First-principles data

formula; symmetry; system; functional; remark; result; expt.
(100)-oriented TiCo₅ surface; No. 65; 7.0 Å thick; optB88-vdW; doubtful: it includes the strain energy of another functional's geometry; surface energy 2.97 J/m²; -
Zr₅Sb₃; No. 193; neutral Sb-on-Zr antisite (5-fold site), 48-atom supercell; DFT (PBEsol); -; density of states within about 0.4 eV of the Fermi level 0.719 states/eV per atom; -
In2Se; C2/m; (110) surface, 7.8 Å film; hybrid DFT (HSE06); -; work function 4.56 eV; -
Ti3GeN; Cmcm; neutral C interstitial, 30-atom cell, from the pure elements; DFT (r2SCAN); -; defect formation energy 1.65 eV; -
CoPt₄Zn; No. 123; -; PET-OMat-S (machine-learned potential); without LO-TO splitting; top optical phonon 232 cm⁻¹; -
Th₂Al₂C₃; No. 58; La substitutional on Th, 1 out of 8; hybrid DFT (HSE06); doubtful: it includes the strain energy of another functional's geometry; substitution energy 1.17 eV; -
Rb₂NiSb₂; -; film, in (100) orientation,, with a thickness of about 7 Å, orientation given in the ordered crystal's own axes; DFT (r2SCAN); -; ionization potential 2.34 eV; -
AgPd₇Al; No. 44; -; MACE-MPA-0 (machine-learned potential); -; "transverse speed of sound in a polycrystal 2.016 km/s; elastic Debye temperature 271.3 K"; -
Fe₆IrGa; No. 166; -; BLYP; -; "density of states within about 0.4 eV of the Fermi level 0.907 states/eV per atom; spin polarisation near the Fermi level -15.88 %; largest spin moment on one atom 2.397 μB"; -
(001)-oriented PdNi₄S₈ surface; No. 216; 9.4 Å thick; DFT (r2SCAN); -; "mean distance to the nearest neighbour 2.229 Å; distance between the film's outermost nuclei 7.253 Å; shortest distance between two atoms 2.197 Å"; -
HfRhNiSn; F-43m; (110) surface, 4.5 Å film; DFT (r2SCAN); -; "mean distance to the nearest neighbour 2.577 Å; distance between the film's outermost nuclei 2.588 Å; shortest distance between two atoms 2.523 Å"; -
YCo₂AlC; No. 63; -; hybrid DFT (HSE06); -; density of states within about 0.4 eV of the Fermi level 0.370 states/eV per atom; -
Pd₅Cu₅B₂; No. 216; Ga substitutional on B, 1 out of 4; hybrid DFT (HSE06); -; density of states within about 0.4 eV of the Fermi level 0.223 states/eV per atom; -
Cs₂NH₅; No. 8; -; DFT (PBEsol); -; "transverse speed of sound in a polycrystal 1.147 km/s; elastic Debye temperature 142.1 K"; -
SrCaPd6Ga; Cm; -; DFT (r2SCAN); -; "density 8.297 g/cm³; mean distance to the nearest neighbour 2.610 Å; lattice constant a 9.844 Å; lattice constant b 5.728 Å; lattice constant c 6.140 Å; β of the conventional cell 104.9 °"; -
Co₂AuSn; No. 47; In substitutional on Au, 12.5% In doping, +1% biaxial strain in the (100) plane ({110} in the parent tetragonal cell); DFT (r2SCAN); -; "density of states within about 0.4 eV of the Fermi level 0.864 states/eV per atom; spin polarisation near the Fermi level -49.94 %; net spin moment of the cell 18.97 μB; largest spin moment on one atom 1.413 μB"; -
(100)-oriented Au₄Ag₃In₂ surface; No. 12; 8.8 Å thick; rev-vdW-DF2; doubtful: it includes the strain energy of another functional's geometry; surface energy 0.98 J/m²; -
FrRuF6; R-3m; neutral F vacancy, 24-atom cell; hybrid DFT (HSE06); -; "mean outward shift of the defect site's first shell of neighbours 0.045 Å; largest shift of a host atom 0.318 Å"; -
(110)-oriented TiV₂Ir surface; No. 216; 8.5 Å thick; hybrid DFT (HSE06); doubtful: it includes the strain energy of another functional's geometry; surface energy 2.82 J/m²; -
MgCuSb; No. 36; Bi substitutional on Sb, 1 out of 8; DFT (r2SCAN); -; substitution energy 0.63 eV; -
alpha-HGaO₂; No. 62; -; DFT (PBEsol); -; energy of formation -1.66 eV per atom; formation enthalpy -705.1 kJ/mol (powder, from solubility measurements and heat-capacity entropy)
NbNi2Al; P4/mmm; (110) surface, 17.6 Å film; DFT (PBEsol); -; surface energy 2.20 J/m²; -
(112̄0)-oriented TiV₂C₂ surface; No. 166; 10.3 Å thick; HSE03; -; computed band gap 0.00 eV; -
Pd₃AuSn₂Sb₆; No. 148; neutral native Pd interstitial, relative to the pure elements, supercell of 24 atoms; LAK; doubtful: it includes the strain energy of another functional's geometry; defect formation energy 0.91 eV; -
(100)-oriented La₆ZnIn₅ surface; No. 65; 8.2 Å thick; DFT (PBEsol); -; "mean distance to the nearest neighbour 3.251 Å; distance between the film's outermost nuclei 5.879 Å; shortest distance between two atoms 3.129 Å"; -
PdGa₅; No. 140; Ni substitutional on Pd, 1 out of 4; MS1; doubtful: it includes the strain energy of another functional's geometry; substitution energy 0.54 eV; -
CaScHf₂N₄; No. 74; -; BEEF-vdW; -; density of states within about 0.4 eV of the Fermi level 0.171 states/eV per atom; -
GeSi7; P-4m2; Bi substituting for Ge, 1 in 4; optB88-vdW; doubtful: it includes the strain energy of another functional's geometry; substitution energy 1.75 eV; -
Rh2P2SeS; P21; -; PET-OMAD-S+D3(BJ) (machine-learned potential); -; "transverse speed of sound in a polycrystal 3.828 km/s; elastic Debye temperature 513.4 K"; -
Rb₂MnI₆; No. 225; -; DFT (r2SCAN); -; net moment 0.33 μB per atom; -
Cd2HgTe3; C2; V substituting for Cd, 25% V; PBEsol+SOC; doubtful: the moment doesn't fit the electron count, so bands are partly filled on this k-mesh; "net spin moment of the cell 2.593 μB; largest spin moment on one atom 2.310 μB; largest orbital moment on one atom, in size 0.019 μB"; -
Ta2MoO6; P42/mnm; (001) surface, 17.0 Å film; DFT (PBEsol); -; surface energy 2.34 J/m²; -